First-principles data

Measurements on unstrained Y (α, P63/mmc) find a resistivity of 55 μΩ cm (298 K). Calculations on hcp Y (space group P6$_3$/mmc, #194) ((11$\bar{2}$0)-plane biaxial strain: -0.75%) with PBEsol yield a resistivity ρ at 300 K of 50.0 μΩ cm.
Calculations on cubic K3Sb (space group Fm-3m) with PBEsol yield a lowest optical-branch frequency at the BZ center (negative for an imaginary mode) of 63.63 cm⁻¹.
Measurements on Pt2Si (I4/mmm) find a resistivity of 35.2 μΩ cm (film, 295 K, four-point probe). Calculations on Pt2Si (space group I4/mmm) (+0.5% biaxial strain in the (001) plane) with PBEsol yield a resistivity ρ at 300 K of 4.4 μΩ cm.
With EAM (force field), we obtain for TaMo2 (space group P-3m1) a bulk modulus of 245 GPa.